DFT results

1. monoclinic Nb6C5 (C2/m): r²SCAN+rVV10//rev-vdW-DF2 (remark: not checked against measurements) heat of formation -0.72 eV per atom
2. Magnéli phase Ti6O11: optB88-vdW//rev-vdW-DF2 (remark: not checked against measurements; has imaginary modes; open d shells are described poorly without a U) heat of formation -3.28 eV per atom [measured: formation enthalpy -5248.1 kJ/mol, or -3.1996 eV/atom (298 K)]
3. Nb2N (#162): RPBE on r²SCAN geometries heat of formation -0.81 eV per atom [measured: formation enthalpy -255.6 kJ/mol, or -0.8832 eV/atom (298.15 K, combustion bomb calorimetry)]
4. Mo4O11 (#14): r²SCAN+rVV10//rev-vdW-DF2 (remark: not checked against measurements; has imaginary modes) heat of formation -2.12 eV per atom [measured: formation enthalpy -2834 kJ/mol (mP60, single crystal, 298.15 K, derived from peritectic phase equilibrium)]
5. orthorhombic WO2: rev-vdW-DF2 (remark: not checked against measurements) heat of formation -2.08 eV per atom [measured: WO2 (P21/c): formation enthalpy -570 kJ/mol, or -1.97 eV/atom (298 K)]
6. α-alane (AlH3): optB88-vdW//rev-vdW-DF2 (remark: not checked against measurements) heat of formation -0.12 eV per atom [measured: formation enthalpy -12 kJ/mol (298 K, calorimetry)]
7. RuTi (#221): r2SCAN meta-GGA heat of formation -0.85 eV per atom [measured: formation enthalpy -154 kJ/mol, or -0.7981 eV/atom (calorimetry)]
8. Cu2P7 (#12): rev-vdW-DF2 (remark: not checked against measurements) heat of formation (from solid Cu and black phosphorus) -0.12 eV per atom
9. skutterudite-type NiP3: rev-vdW-DF2 (remark: not checked against measurements) heat of formation (from solid Ni and black phosphorus) -0.33 eV per atom
10. B20 CoSi: rev-vdW-DF2 in VASP heat of formation -0.59 eV per atom [measured: formation enthalpy -100.4 kJ/mol (298 K)]
11. Hf2Al3 (#43): RPBE//rev-vdW-DF2 heat of formation -0.42 eV per atom
12. Pt2Si3 (P63/mmc): RPBE//rev-vdW-DF2 (remark: has imaginary modes) heat of formation -0.50 eV per atom
13. NiSi2 (#225): rev-vdW-DF2 in VASP heat of formation -0.34 eV per atom [measured: formation enthalpy -20.7 kcal/mol (CaF2 type)]
14. rocksalt TaC (#225): r²SCAN+rVV10//rev-vdW-DF2 (remark: not checked against measurements) heat of formation -0.72 eV per atom [measured: formation enthalpy -34.1 kcal/mol (298.15 K)]
15. MoOCl3 (#14): r²SCAN+rVV10//rev-vdW-DF2 (remark: not checked against measurements; has imaginary modes; open d shells are described poorly without a U) heat of formation (from solid Mo and O₂ gas and Cl₂ gas) -1.42 eV per atom
16. PdF4 (#43): RPBE//rev-vdW-DF2 (remark: not checked against measurements; counts from a falsely ferromagnetic state of an element) heat of formation -1.08 eV per atom
17. Nb2B3 (#63): RPBE//rev-vdW-DF2 (remark: not checked against measurements) heat of formation -0.77 eV per atom
18. cementite-type Pd3Si: r²SCAN+rVV10//rev-vdW-DF2 (remark: counts from a falsely ferromagnetic state of an element) heat of formation -0.61 eV per atom [measured: formation enthalpy -253 kJ/mol (298 K)]
19. RhP3 (Im-3): optB88-vdW//rev-vdW-DF2 (remark: not checked against measurements) heat of formation (from solid Rh and black phosphorus) -0.58 eV per atom
20. HfBr3 (P63/mcm): rev-vdW-DF2 (remark: not checked against measurements; has imaginary modes; open d shells are described poorly without a U) heat of formation (from solid Hf and Br₂ gas) -1.55 eV per atom
21. NiAl (Pm-3m): PBEsol on r²SCAN geometries heat of formation -0.67 eV per atom [measured: formation enthalpy -118 kJ/mol (β′, 298 K)]
22. Ta6Zn7 (#166): optB88-vdW//rev-vdW-DF2 (remark: not checked against measurements) heat of formation -0.07 eV per atom
23. δ-MoN (P63mc): optB88-vdW//rev-vdW-DF2 (remark: not checked against measurements) heat of formation -0.57 eV per atom [measured: MoN (phase not stated): formation enthalpy -70 kJ/mol]
24. V2C (Pbcn): optB88-vdW//rev-vdW-DF2 (remark: not checked against measurements) heat of formation -0.51 eV per atom [measured: V2C (phase not stated): formation enthalpy -147.5 kJ/mol (298 K)]